Q: What does DFT-r2SCAN give for CuIn (space group C2/m)?
A: The enthalpy of formation is -0.04 eV per atom.

Q: What does VASP (PBE-D3) give for SiO2 with ATO topology at 310 K and 8 bar (20% Xe, balance Kr)?
A: The gas selectivity is 21.9.

Task: estimate the DFT-PBE result for the MoC electrode on a dielectric bilayer of 2.3 nm HfO2 and 0.4 nm SiO2 with 1 scandium, 3 nitrogen and 2 rhenium atoms in the capping, oxygen and contact planes respectively.
Answer: work of separation (WoS) 6.39 J/m^2

Task: estimate the DFT-r2SCAN result for sodium selenate (space group Fddd, No. 70).
Answer: enthalpy of formation -1.49 eV per atom
Measurements on it find a formation enthalpy of -258 kcal/mol (298 K).

Task: estimate the DFT-r2SCAN result for Pd3Hf (space group Pm-3m, No. 221).
Answer: volume per atom 15.8 Å³/atom
In experiments on Pd3Hf (P63/mmc), the volume is 15.57 Å³/atom (diffraction).

Task: estimate the r2SCAN+rVV10 result for Ir4Ba3Ge4 (space group I-43m, No. 217).
Answer: magnetic moment 0.00 μ_B/atom

Q: What does DD-RSH-CAM, with the vacuum from r2SCAN+rVV10 give for a (001)-oriented surface of HgK2Cl2F2 (space group I4/mmm, No. 139)?
A: The DD-RSH-CAM ionization potential is 8.82 eV and the electron affinity (EA) from the DD-RSH-CAM hybrid functional is 2.69 eV.

Task: estimate the DFT-HSE06 result for AlInS3 (space group R3m, No. 160).
Answer: calculated minimum vertical gap between the valence and conduction bands 2.76 eV and volumetric mass density 3.40 g/cc

Task: estimate the DFT-r2SCAN result for Rh2Ge3O10 (space group C2/m, No. 12).
Answer: calculated minimum vertical gap between the valence and conduction bands 0.27 eV

Task: estimate the HSE (33% exact exchange) defect energies in mass action result for ZnTe, doped with 10^19.87 cm⁻³ P, grown at 1000 °C with anion share 0.2.
Answer: log₁₀ of the hole density in cm⁻³ 19.77, log₁₀ of the concentration of compensating charges in cm⁻³ 18.96 and supersaturation of the dopant 0.0653 eV

Task: estimate the DFT-r2SCAN result for Sn2VNb4Ge (space group I4/mcm, No. 140).
Answer: enthalpy of formation -0.32 eV per atom

Task: estimate the r2SCAN+rVV10 result for Rh3La2 (space group Cmce, No. 64).
Answer: magnetic moment 0.00 μ_B/atom

Q: What does DFT-r2SCAN give for CrB-type AlHf (space group Cmcm, No. 63)?
A: The magnetic moment is 0.00 μ_B/atom.

Q: What does r2SCAN+rVV10 give for a (102)-oriented surface of anti-ThCr2Si2-type BiLa2O2?
A: The vacuum work function is 2.14 eV.

Q: What does DFT-r2SCAN give for the (11-22) surface of Zr5Sn4 (space group P63/mcm)?
A: The surface energy per unit area is 1.37 J/m^2.

Task: estimate the r2SCAN+rVV10 result for MnICl (space group Pmmn, No. 59).
Answer: volumetric mass density 4.05 g/cc, E_compound − E_competing phases 57 meV per atom and cohesive energy 3.26 eV per atom

Q: What does DFT-PBEsol give for a 10 µm wurtzite Ga3InN4 layer with a doping concentration of 2×10¹⁶ cm⁻³?
A: The ΔE vs. binaries is 42.6 meV per atom.

Task: estimate the DFT-PBE result for the (110) surface of YAg (space group Pm-3m).
Answer: vacuum work function 3.32 eV

Task: estimate the DFT-r2SCAN result for LaCuBi2 (space group Cmcm).
Answer: volume per atom 29.3 Å³/atom

Task: estimate the VASP (PBEsol) result for Ge grown at 800 °C and doped with Ga to 10^18 cm⁻³ (remark: in holes, at the solubility limit).
Answer: log₁₀(doping limit/cm⁻³) 20.90

Q: What does DFT-r2SCAN give for Nb3WB4 (space group Amm2)?
A: The volume per atom is 11.1 Å³/atom.

Q: What does r2SCAN+rVV10 give for Ta2CS2 (space group R3m)?
A: The enthalpy of formation is -0.83 eV per atom.

Q: What does DFT-r2SCAN give for a (110)-oriented surface of Th3Si2 (space group P4/mbm, No. 127)?
A: The vacuum work function is 2.96 eV.

Task: estimate the DFT-HSE06 result for baddeleyite-type niobium oxynitride (space group P2_1/c, No. 14).
Answer: calculated band-gap energy 2.76 eV
Experiment gives NbON (P21/c) a band gap of 2.1 eV (film).